Computed values

| Crystal | Symmetry | System | expt. | Theory | Remark | Result |
|---|---|---|---|---|---|---|
| Cu2Si2PN5 | Cmc21 | - | - | r²SCAN | - | enthalpy of formation -0.6 eV atom⁻¹ |
| RuUGe | P6̄2m, no. 189 | - | - | r²SCAN | - | max. atomic moment 1.79 μ_B; magnetization 0.00 T; absolute DOS spin polarization at EF 0.0 %; FM stabilisation energy against the most favourable competing order -24 meV per magnetic atom |
| IrRhSrO₆ | P3̄1c, no. 163 | - | - | r²SCAN | - | max. atomic moment 0.85 μ_B; magnetization 0.00 T; absolute DOS spin polarization at EF 0.0 %; FM stabilisation energy against the most favourable competing order -12 meV per magnetic atom |
| La₂SrO₄ | R3̄m, no. 166 | - | - | r²SCAN | - | density ρ 6.04 g/cm^3; energy relative to competing phases 22 meV/atom; cohesive energy 6.46 eV atom⁻¹ |
| MoLiN₂ | R3m, no. 160 | - | MoLiN2 (R3): formation enthalpy = -390 kJ/mol (high-temperature calorimetry) | PBEsol | - | enthalpy of formation -0.6 eV atom⁻¹ |
| HfZrI4 | P21/m | - | - | r2SCAN+rVV10 | - | density ρ 6.77 g/cm^3; energy relative to competing phases 21 meV/atom; cohesive energy 4.03 eV atom⁻¹ |
| beta-lanthanum hydride oxide | - | - | - | PBE | - | net spin moment 0.0 μB/atom |
| LaCl | R-3m | - | - | r2SCAN+rVV10 | - | shear modulus μ 12 GPa; tensile modulus 32 GPa |
| Sr2Sb3 | I4/mmm | - | - | r²SCAN | - | average volume per atom 34 Å3/atom |
| BaCu2ThTe4 | C2/m | element: Cu | - | PBEsol, harmonic | - | PBEsol frequency of the lowest zone-center optical mode (imaginary given as negative) 33 cm-1; PBEsol maximum zone-center phonon frequency without the nonanalytic term 167 cm-1; lowest cell-doubling zone-boundary phonon frequency from PBEsol (imaginary frequencies given as negative) 12 cm-1; PBEsol frequency of the most unstable phonon mode (negative, or 0 if no mode is unstable) 0 cm-1; PBEsol highest phonon frequency ω_max 174 cm-1; PBEsol mean phonon frequency ⟨ω⟩ 99 cm-1 |
| SrHgSi | P63/mmc | - | - | r2SCAN+rVV10 | - | average volume per atom 26 Å3/atom |
| CoSn | P6/mmm | - | - | r²SCAN | the magnetic order is undecided | magnetization 0.00 T; absolute DOS spin polarization at EF 0.0 %; FM stabilisation energy against the most favourable competing order -2.3 meV per magnetic atom |
| FeIr3 | Pmm2 | double counting: fixed, kelvin: 600 | - | PBEsol+DMFT at 600 K with a fixed double counting | - | magnetic-ion share of the DMFT DOS at the gap edge where that share is smaller (0 if gapless or if a wide band sets the gap) 0.0 % |
| RbNa(NO3)2 | R3m | - | - | HSE06 | - | calculated Eg^dir 4.80 eV |
| P₅Cl₃O₁₀ | R3, no. 146 | - | - | r2SCAN+D4 | - | net spin moment 0.0 μB/atom |
| Mg₂CsF₅ | I4₁md, no. 109 | - | - | r²SCAN | - | enthalpy of formation -3.5 eV atom⁻¹ |
| Ti₃MgC₂ | P6₃/mmc, no. 194 | - | - | r²SCAN | - | density ρ 3.87 g/cm^3; cohesive energy 5.88 eV atom⁻¹; electronic density of states at the Fermi level N(EF) 0.40 per eV per atom |
| MnCoO₃ | R3̄, no. 148 | - | - | r2SCAN+U | - | enthalpy of formation -1.7 eV atom⁻¹ |
| AlPt₂Li | Fm3̄m, no. 225 | - | - | PBE | - | average volume per atom 14 Å3/atom |
| RhMnLa₂O₆ | P2₁/c, no. 14 | - | LaRh0.5Mn0.5O3 (perovskite, partially B-site disordered, Pnma): saturation moment per atom = 0.34 μB (film, 10 K, SQUID magnetometry) | r2SCAN+U | - | max. atomic moment 3.31 μ_B; magnetization 0.00 T; FM stabilisation energy against the most favourable competing order -6.3 meV per magnetic atom |
| V₂Rb₇I₅Br₆ | C2/m, no. 12 | - | - | r2SCAN+U | - | enthalpy of formation -1.6 eV atom⁻¹ |
| cesium lanthanum lithium bromide | P3̄m1, no. 164 | - | - | r2SCAN+rVV10 | - | net spin moment 0.0 μB/atom |
| P₂HI₅O₂ | P1, no. 1 | element: I | - | r²SCAN | - | main component Vzz of the iodine EFG tensor 130.04 10²¹ V/m²; field-gradient asymmetry (Vxx − Vyy)/Vzz at the I nucleus 0.03; ¹²⁷I quadrupolar coupling constant CQ 2163.3 MHz; ¹²⁷I NQR frequency ν2 (±3/2 ↔ ±5/2) 648.8 MHz |
| LaCN₂I | P2₁/m, no. 11 | compare: mixture | - | RPBE against the same mixture | - | energy above the competing-phase mixture (RPBE) 20 meV/atom |